r²SCAN predicts that a neutral Ge vacancy in Ru2GeSn [P4/mmm] (32-atom cell) has a mean outward NN displacement Δr around the defect of 0.068 Å and a maximum change in position of a host atom of 0.123 Å.
HSE06 gives a (11-20) slab of GdNaSe2 [R-3m, no. 166] (4.1 Å slab) (remark: doubtful: it includes the strain energy of another functional's geometry) a surface formation energy of 0.6 J/m^2.
mTASK gives the (010) surface of AuAlS2 [P2/c] (14.1 Å film) a valence band maximum below the vacuum level of 5.3 eV.
HISS+SOC predicts that an ultrathin sheet of PtSn2Hf2Se10 [Cm, no. 8] (2-layer stack) has a valence band maximum below the vacuum level of 6.3 eV.
PBEsol gives AlNiCeSi3 [Cmcm, no. 63] an enthalpy of formation of -0.5 eV/atom.
HSE06 predicts that a (001) slab of IrRu5Ti6 [Immm, no. 71] (19.4 Å slab) has an electronic density of states near the Fermi level (within about 0.2 eV) of 0.381 states/eV per atom.
PBEsol+SOC predicts that rock-salt VN [Fm-3m] has an electronic density of states near the Fermi level (within about 0.4 eV) of 0.869 states/eV per atom.
r²SCAN gives Hg incorporated on the In sublattice in CuAu-ordered InCuS2 (1 out of 8) a cell length a of 3.929 Å, a unit-cell parameter c of 5.503 Å, an average distance from the dopant site to its 4 nearest neighbors of 2.548 Å and an atomic volume change ΔΩ/Ω0 of 0.100 %.
r2SCAN+rVV10 gives Li substituting for Ta in TaS2 [R-3m] (1 in 8) (remark: doubtful) an electronic density of states near the Fermi level (within about 0.4 eV) of 0.325 states/eV per atom.
PBEsol+DMFT gives SnNbS2Se2 [P-1, no. 2] a max. long-lived d moment (PM state) of 0.213 μ_B, a max. instantaneous d moment of 1.681 μ_B and a quasiparticle mass enhancement 1/Z of 1.141.
LAK predicts that Zr4As3 [I-43d, no. 220] has an electronic density of states near the Fermi level (within about 0.4 eV) of 0.590 states/eV per atom.
r2SCAN+rVV10 predicts that Ta substituting for Mo (site 3 of 3) in WMo3Se4Te4 [Pmm2] (1 in 6) has a cell length a of 3.451 Å, a b-axis length of 13.70 Å, a unit-cell parameter c of 5.950 Å, an average distance from the dopant site to its 6 nearest neighbors of 2.686 Å and an atomic volume change ΔΩ/Ω0 of 0.703 %.
PBEsol gives Sr substituting for Ca in CaAgAsO4 [I-4] (1 in 4) a computed widest band gap in the vicinity of the Fermi level of 1.528 eV and a computed occupied-unoccupied gap of 1.528 eV.
vdW-DF2 predicts that Si5C [P2/m] has an electronic density of states near the Fermi level (within about 0.4 eV) of 0.079 states/eV per atom.
vdW-DF3-opt2 gives MgTa2O6 [P42/mnm] a computed widest band gap in the vicinity of the Fermi level of 2.954 eV and a computed occupied-unoccupied gap of 2.954 eV. In experiments on MgTa2O6 (P42/mnm), the band gap is 4.28 eV (absorption edge in optical transmission).
r2SCAN+D3(BJ) predicts that an ultrathin sheet of FeSr2O3Br [P4/nmm, no. 129] (thickness 1 layer) has a cleaving energy of 0.3 J/m^2.
vdW-DF-cx predicts that rocksalt LuS has an average volume per atom of 19 Å³ per atom. Measurements on LuS (Fm-3m) find a volume of 18.82 Å³/atom (diffraction).
HSE06 gives the neutral C vacancy in CrTi4CN4 [R3m, no. 160] (40-atom simulation cell) a net spin magnetic moment per cell of 9.213 μ_B and a largest on-site spin moment of 2.535 μ_B.
LDA gives Bi incorporated on the Sb sublattice (9-fold site) in Ti2SiSb3 [P-4m2, no. 115] (1 out of 12) (remark: doubtful: it includes the strain energy of another functional's geometry) a substitutional energy of 0.4 eV.
PBEsol gives a neutral La antisite on the Al site in Al2ZnPd4La [R-3m, no. 166] (32-atom simulation cell) an electronic density of states near the Fermi level (within about 0.4 eV) of 0.461 states/eV per atom.
PBEsol gives LaScC [Pmmn] a lowest zone-center optical phonon frequency (negative if imaginary) of 69.35 cm^-1.
HSE06 gives a (010) slab of InHg2CuSe4 [Cm, no. 8] (8.4 Å slab) a valence band maximum below the vacuum level of 5.7 eV.
PBEsol gives VAu7Cu8 [I4/mmm] (middle pair) (remark: doubtful) a net spin magnetic moment per cell of 4.565 μ_B and a binding energy Eb of the defect pair (negative for attraction) of -0.167 eV.
HSE06 gives a (110) slab of Co2Fe [C2/m, no. 12] (10.2 Å slab) a net spin moment of 2.3 μ_B/atom.
r2SCAN+D3(BJ)-ATM gives the (100) surface of B3N2P [I-4m2] (5.5 Å film) a valence band maximum below the vacuum level of 4.5 eV.
LDA predicts that a (100) slab of In4Co2Sc5 [Pbam, no. 55] (7.5 Å slab) has a workfunction of 3.9 eV.
HSE06 gives a (100) slab of CuRhZrSi2 [I-4m2, no. 119] (3.7 Å slab) (remark: doubtful: it includes the strain energy of another functional's geometry) a surface formation energy of 2.1 J/m^2.
LDA predicts that the neutral Ge vacancy in Ga2Ca3Ge2 [Immm, no. 71] (35-atom simulation cell) has an electronic density of states near the Fermi level (within about 0.4 eV) of 0.374 states/eV per atom.
LDA predicts that Zn incorporated on the Na sublattice (site 2 of 2) in LiNa3I4 [Cmmm, no. 65] (1 out of 12) (remark: doubtful) has a net spin magnetic moment per cell of 0.330 μ_B and a largest on-site spin moment of 0.164 μ_B.
PBEsol predicts that IrFe8 [I4/mmm, no. 139] has a bulk elastic modulus of 214 GPa.
PBEsol predicts that a neutral Pt antisite on the Al site in AlPd2Pt [Fmmm, no. 69] (supercell size: 32 atoms, reference: pure elements) has a defect formation energy of 3.3 eV.
WC gives the neutral Au vacancy (site 3 of 4) in Ag4Au7Pd [P-1, no. 2] (supercell size: 24 atoms, reference: pure elements) (remark: doubtful: it includes the strain energy of another functional's geometry) a defect formation energy of 1.3 eV.